With r²SCAN, we obtain for PbSnO3 (space group R-3) a calculated bandgap energy of 3.68 eV. In experiments on PbSnO3 (Fd-3m), the band gap is 2.8 eV (powder, UV-vis diffuse reflectance). Calculations on ThNBr (space group P4/nmm) with HSE06 yield a calculated smallest direct band-gap energy E_g,dir of 3.86 eV. Calculations on double perovskite Ca2MgWO6 with PBE yield a total magnetic moment per atom of 0.00 μB/atom. With r²SCAN, we obtain for AcAlSi2 (space group P-3m1) a modulus of rigidity of 37 GPa and a Young modulus of 95 GPa. With r²SCAN, we obtain for NaSnF3 (space group R-3) a total magnetic moment per atom of 0.00 μB/atom. With r²SCAN+U, we obtain for LiCrGe2O6 (space group C2/c) a ΔH_f of -2.11 eV atom⁻¹. Calculations on ordered Cs0.5Rb0.5F (space group Fd-3m) with r²SCAN yield a modulus of rigidity of 12 GPa and a Young modulus of 32 GPa. With HSE06, we obtain for Tl3HgCl5 (space group Fm-3m) a calculated bandgap energy of 3.64 eV. Calculations on FeBe2H6 (space group Fm-3m) with PBE yield a V/N of 5.2 A^3/atom. With PBE, we obtain for SrLu2PtO6 (space group P21) a V/N of 13.1 A^3/atom. Calculations on goethite (FeO(OH)) with r²SCAN yield a modulus of rigidity of 68 GPa and a Young modulus of 171 GPa. With r²SCAN+U, we obtain for MnO2 (space group C2/m) a maximum local moment m_max of 2.70 Bohr magnetons, a magnetization of 0.19 T and an E(lowest non-FM order) − E(FM) of -16 meV per magnetic atom. When MnO2 (P42/mnm) is measured, the ordered moment is 2.34 μB (for Mn). With PBEsol ΔSCF, scaled to measurement, we obtain for LuAlO3 perovskite a lowest Ce³⁺ 4f–5d absorption energy of 4.12 eV and an E_em(Ce³⁺, 5d → 4f) of 3.62 eV. Calculations on Lu3Zn2P3S2 (space group R3m) with r²SCAN+rVV10 yield a V/N of 20.5 A^3/atom. Calculations on BaB2O4 (space group R3c) with DD-r²SCANH with spin-orbit coupling yield a calculated bandgap energy of 8.70 eV. As measured, it has a band gap of 6.2 eV (β, single crystal, 298 K, direct). Calculations on alpha-V2O5 (space group Pmmn) (element: Li) with r²SCAN+U yield an average binding energy E_b of Li in the voids of the host lattice of 3.28 eV atom⁻¹, a mean lithium intercalation potential of 3.28 V, a volume increase of the Li-filled structure relative to the unfilled host of 6.0 %, an inserted Li per f.u. of 1 and an energy above the convex hull of competing phases when fully loaded with lithium of 50 meV/atom.